First-principles data

Formula	Symmetry	System	Method	Remark	Result	experimental value
WMgF6	Fm-3m	-	PET-MAD-S 1.6 (machine-learned potential)	-	longitudinal speed of sound in a polycrystal 5.457 km/s; transverse speed of sound in a polycrystal 2.818 km/s; elastic Debye temperature 378.1 K	-
laitakarite (Bi4Se3)	R-3m	+3% biaxial strain in the (0001) plane	DFT-LDA	-	volume 30 Å³ per atom	unstrained Bi4Se3 (R-3m): volume = 30.08 Å³/atom (diffraction)
InIr2Ge	P4/mmm	-	HSE	without LO-TO splitting	highest zone-center phonon frequency 249 cm⁻¹	-
Au2ZnGeS2Se2	C2	-	GGA-PBEsol	without LO-TO splitting	highest zone-center phonon frequency 368 cm⁻¹	-